Calculated properties

## ZnS in R3m
HSE06 hybrid DFT results
calculated band-gap energy: 3.51 eV
experiment: ZnS (zincblende, F-43m): band gap 3.66 eV (300 K, direct)

## Ge2SiN4 in R3m, +1.5% biaxial strain in the (0001) plane
PBE+D3 results
harmonic mean of the directional hole effective masses: 0.713 m₀

## monoclinic Rb2MoO4, +0.75% uniaxial strain along [100]
DFT (PBEsol) results
remark: doubtful
electron band mass: 1.89 m₀

## ordered Hf0.5Zr0.5O2 in Cmmm
DFT (PBEsol) results
harmonic mean of the directional hole effective masses: 2.006 m₀

## FeNi3B2 in Fmm2
PET-OMat-S (machine-learned potential) results
bulk modulus B0: 246 GPa

## HfZrMo4N6 in R3, +0.8% biaxial strain in the (0001) plane
DFT (PBE) results
out-of-plane strain ε⊥ for the (0001) orientation: -0.393 %

## LaRu3As2 in P6/mmm, -1.6% biaxial strain in the (0001) plane
DFT (PBEsol) results
a-axis length: 5.564 Å
unit cell dimension c: 3.752 Å
ρ_calc: 9.771 g/cc
average nearest-neighbor distance: 2.594 Å
shortest center-to-vertex distance in the La coordination polyhedron: 3.212 Å
distance from La to its farthest first-shell neighbor: 3.752 Å

## Au2AgSb in P-6m2
SevenNet-l3i5 (machine-learned potential) results
wavenumber of the lowest-lying optical phonon at the Brillouin zone centre (negative if imaginary): 25.83 cm-1

## Ba3SrNb2O9 in P-3m1
DFT (PBE) results
remark: doubtful
harmonic mean of the directional hole effective masses: 1.753 m₀

## CeNiPdAl3 in P63/mmc
PET-OMat-S (machine-learned potential) results
wavenumber of the lowest-lying optical phonon at the Brillouin zone centre (negative if imaginary): 76.18 cm-1

## CdZn5S3Se3 in P3m1
DFT (PBE) results
harmonic mean of the directional hole effective masses: 0.322 m₀

## ZrCo2 in Fd-3m
r2SCAN meta-GGA results
volume per atom: 13.3 A^3/atom
experiment: volume 13.89 Å³/atom (diffraction)

## ordered In0.8Al0.2P in Cm
PBEsol+D3(BJ) results
electron band mass: 0.09 m₀

## HfSiC2 in P3m1, +2% uniaxial strain along [0001], other dimensions held
AM05 results
harmonic mean of the directional hole effective masses: 0.715 m₀
E(ε) − E(0): 3.726 meV/atom
axial stress under uniaxial loading (tensile positive): 4.718 GPa

## PbSiN2 in P3m1, +1% biaxial strain in the (0001) plane
PBE+rVV10L results
harmonic mean of the directional hole effective masses: 0.449 m₀

## NbWS2Se2, sheet
DFT-LDA results
work function: 5.90 eV